W3ReS4Te4 [Pm] | LAK (remark: doubtful: it includes the strain energy of another functional's geometry) | E_form: -0.27 eV atom⁻¹
Ga6N5P [P-6m2] | PBE+D3(BJ) (remark: doubtful) | c-axis length: 20.69 Å
orthorhombic MoTiSe4 [Pmma, orthorhombic] | r2SCAN+rVV10 | N(E) within ~0.4 eV of EF: 0.526 states/eV per atom
pyrite-type RuTe2 | PBEsol (remark: doubtful) | longitudinal wave velocity of the polycrystalline aggregate: 5.204 km/s | S-wave velocity of the polycrystalline material: 3.079 km/s | θD^el: 360.9 K
w-AlN, uniaxially strained by -1.2% along [0001] | PBEsol (remark: without LO-TO splitting) | ω_max(Γ): 723 1/cm [experiment: AlN (F-43m): highest zone-centre phonon = 646 cm⁻¹ (film, infrared spectroscopic ellipsometry)]
MgZnO2 [P3m1], +1% uniaxial strain along [0001] | PBEsol (remark: doubtful: the differences between the cells may be largely numerical noise or rounding) | electron effective mass m*: 0.25 mₑ
CuTaS3 [Pnma], +0.5% biaxial strain in the (001) plane | PBEsol | calculated lowest direct bandgap: 0.391 eV [experiment: unstrained CuTaS3 (Pnma): band gap = 1.24 eV (photoluminescence)]
tetragonal NiSe [P42/mmc, tetragonal] | PBEsol (remark: without LO-TO splitting) | ω_max(Γ): 318 1/cm